First-principles data

Ta4Co6AgCu (Cm) was studied in r²SCAN, where its calculated band-gap energy equals 0.0 eV. A 2D form of GeSb2S2Te2 (ε_biax = +1.6% in plane) was studied in r²SCAN (remark: doubtful), where its electron affinity χ equals 5.7 eV. ZrTiV2Si4 (No. 47) was studied in r²SCAN, where its density of states within about 0.2 eV of the Fermi energy equals 0.505 states/eV per atom. Within PBEsol+D3(BJ), Zn (No. 166) is found to have a density of states within about 0.2 eV of the Fermi energy of 0.309 states/eV per atom. Within PBE+D3(BJ), 1T-PtSe2 (ε_biax = +1.2% in the (0001) plane) is found to have a cell parameter a of 3.817 Å, a c-axis lattice parameter of 4.729 Å, a crystallographic density Dx of 9.825 g/cm^3, a ⟨dNN⟩ of 2.537 Å, a minimum first-shell distance around Pt of 2.537 Å and a longest Pt bond length in the first coordination shell of 2.537 Å. As measured, unstrained PtSe2 (1T, P-3m1) has a = 3.728, c = 5.081 Å. As measured, unstrained PtSe2 (P-3m1) has a density of 9.53 g/cm³. A 2D form of Hf2ZrS6 was studied in HSE, where its calculated band-gap energy equals 2.0 eV. Within GGA-PBE, LuGaO3 (No. 194) (remark: doubtful) is found to have a calculated band-gap energy of 2.5 eV. Within MACE-MPA-0 (machine-learned potential), Zn4SSe2Te (No. 25) (uniaxial ε_[100] = +2%, ε⊥ = 0) is found to have an elastic strain energy of 2.731 meV per atom and an axial stress under uniaxial loading (tensile positive) of 1.756 GPa. Within GGA-PBE, Cs4Cu6Te5 (No. 157) ((11-20) plane strained biaxially by +2.4%, remaining dimensions unchanged) is found to have a conduction-band effective mass of 0.49 m₀. CaSn3Se2S2 (No. 123) was studied in PET-MAD-S 1.6 (machine-learned potential), where its average volume per atom equals 26 A^3/atom. stumpflite (PtSb) (ε_biax = -2% in the (11-20) plane) was studied in revTPSS, where its density of states within about 0.2 eV of the Fermi energy equals 0.444 states/eV per atom. Within MS2, CoAg2Al5 (No. 164) (uniaxial strain ε = +1.6% along [0001]) is found to have a magnetic moment of 0.1 μ_B/atom. Within GGA-PBEsol, FeCoPtNi (No. 25) is found to have a density of states within about 0.2 eV of the Fermi energy of 1.023 states/eV per atom, a Fermi-surface average of vF of 2.774 10⁵ m/s, a spin polarization ratio near the Fermi energy of -60.31 % and a largest local spin magnetic moment μ_spin of 2.749 μB. Zr2CrSi6 (No. 21) (ε_biax = -2.4% in the (100) plane) was studied in GGA-PBE, where its average volume per atom equals 15 A^3/atom. Sr6SiGeO2 (No. 51) (Pmma atomic arrangement with 67% mixed pairs) was studied in AM05 (remark: doubtful: it includes the strain energy of another functional's geometry), where its heat of formation equals -1.3 eV per atom. Within revPBE+D3(BJ), GeSi2N4 (P21/m) (at 15 GPa) is found to have a calculated Eg^dir of 4.468 eV.